Calculated properties

ZrTiSi2 (Pmn21), (100) surface, 7.4 Å film by PW91 => work function 3.75 eV
Fe<sub>3</sub>Co<sub>2</sub>Pt(100) surface (P2/m), 19.0 Å thick film by PBE => work function 4.86 eV
TiC, (001) slab, roughly 13 Å in thickness, outermost Ti sites occupied by Hf by PBE => work function 4.02 eV
NbMoSe<sub>4</sub> (Cm), 2D sheet, 1L by r²SCAN+D3(BJ) => work function 5.65 eV
HfZrN<sub>2</sub>(11-20) surface (P-6m2), 9.5 Å thick film by PBE => work function 3.81 eV
HfZrC (Pmn21), (100) surface, 6.6 Å film by r2SCAN => work function 3.11 eV
WC-type CrC (P-6m2), (11-20) surface, 8.0 Å film by optB88-vdW (remark: doubtful) => work function 4.31 eV
TiIrO<sub>4</sub>, (100) slab, ~10 Å thick ({110} of the parent tetragonal lattice), outermost O replaced by S by r2SCAN => work function 6.45 eV
rock-salt NbC(001) surface, 6.7 Å thick film by r2SCAN => work function 3.52 eV [experimental value: NbC (Fm-3m): work function 3.8 eV]
ThCr2Si2-type BaPd<sub>2</sub>As<sub>2</sub>(100) surface, 9.0 Å thick film by r2SCAN => work function 3.74 eV
Ti<sub>3</sub>CoPd<sub>2</sub>Ge<sub>3</sub>(010) surface (Amm2), 5.7 Å thick film by PBE => work function 3.93 eV
ZrTe<sub>2</sub> (P-3m1), 2D sheet, thickness of 2 layers by PBE+D3(BJ) => work function 4.88 eV
CsCl-type BeCo(110) surface, 7.3 Å thick film by PBEsol => work function 5.07 eV
CoRuGeSi(110) surface (P4mm), 4.4 Å thick film by PBEsol => work function 4.92 eV
Cs<sub>4</sub>PF(100) surface (Pmn2<sub>1</sub>), 8.5 Å thick film by WC (remark: doubtful) => work function 0.80 eV
FeSe (P4/nmm), 2D sheet, 1L by PBE (remark: doubtful) => work function 4.32 eV [experimental value: FeSe (P4/nmm): work function 5.05 eV (on the (001) face, by laser photoemission, on a cleaved crystal)]
MnFeP<sub>2</sub>S<sub>6</sub> (C2), 2D sheet, 1L by rev-vdW-DF2 => work function 5.35 eV
FeSi-type RuSi (P213), (001) surface, 9.4 Å film by PBEsol => work function 4.69 eV
NbBiCl (P3m1), 2D sheet, thickness of 4 layers by PBE (remark: doubtful) => work function 3.75 eV
PdAl, (110) slab, roughly 9 Å in thickness, outermost Al sites occupied by Mg by PBE => work function 3.68 eV
YRu<sub>2</sub>Si<sub>2</sub>(100) surface (I4/mmm), 8.3 Å thick film by PBEsol => work function 4.50 eV
LiAg<sub>3</sub>Pd<sub>2</sub>H<sub>4</sub>(010) surface (Amm2), 9.2 Å thick film by PBEsol => work function 4.52 eV
MnFe<sub>2</sub>Co<sub>2</sub>(010) surface (Imm2), 6.9 Å thick film by PBEsol (remark: doubtful) => work function 4.79 eV
W<sub>2</sub>Mo, (001) slab, roughly 14 Å in thickness, outermost W sites occupied by Nb by PBEsol => work function 3.96 eV